Within DFT-LDA, delta′-dititanium nitride is found to have an electronic density of states near the Fermi level (within about 0.4 eV) of 0.454 states/eV per atom. Within r²SCAN+rVV10, a neutral Cu-on-Si antisite (10-fold site) in CoCuSi4 [R-3m] (24-atom cell) is found to have an electronic density of states near the Fermi level (within about 0.4 eV) of 0.281 states/eV per atom. MnCoPt3Ni3 [P4mm] was studied in LAK, where its electronic density of states near the Fermi level (within about 0.4 eV) equals 0.552 states/eV per atom, its spin polarization near EF equals -43.08 % and its max. atomic spin moment ms equals 3.941 Bohr magnetons. P substituting for C (site 1 of 6) in TaSiC2 [P3m1] (1 in 24) was studied in DFT (PBE), where its electronic density of states near the Fermi level (within about 0.4 eV) equals 0.170 states/eV per atom. A neutral Cu interstitial in SnGeSi [P3m1] (24-atom cell) was studied in DFT-LDA, where its electronic density of states near the Fermi level (within about 0.4 eV) equals 0.143 states/eV per atom. Within WC, RhPt [R-3m, No. 166] is found to have an electronic density of states near the Fermi level (within about 0.4 eV) of 1.551 states/eV per atom. Within DFT (PBEsol), a neutral cobalt vacancy (4-fold site) in tricobalt tetrasulfide [I41/amd, No. 141] (supercell size: 28 atoms) is found to have an electronic density of states near the Fermi level (within about 0.4 eV) of 0.602 states/eV per atom. Within DFT (PBEsol), Heusler TiCo2Sn is found to have an electronic density of states near the Fermi level (within about 0.4 eV) of 0.581 states/eV per atom, a spin polarization near EF of -5.11 % and a max. atomic spin moment ms of 1.011 Bohr magnetons. When TiCo2Sn (Fm-3m) is measured, the ordered moment is 1.03 μB (for Co, Moment per Co). La2Pd3PtGa3Al3 [P3m1, No. 156] was studied in revTPSS, where its electronic density of states near the Fermi level (within about 0.4 eV) equals 0.428 states/eV per atom. A neutral carbon vacancy (next to 2 Hf and 4 Ta) in tetratantalum hafnium pentacarbide [C2/m, No. 12] (supercell size: 30 atoms) was studied in DFT (PBEsol), where its electronic density of states near the Fermi level (within about 0.4 eV) equals 0.299 states/eV per atom. A neutral lattice vacancy in fcc iridium [Fm-3m, No. 225] (supercell size: 36 atoms) was studied in DFT-LDA, where its electronic density of states near the Fermi level (within about 0.4 eV) equals 1.007 states/eV per atom. Li2PtOsO6 [R-3, No. 148] was studied in DFT (PBE), where its electronic density of states near the Fermi level (within about 0.4 eV) equals 0.425 states/eV per atom.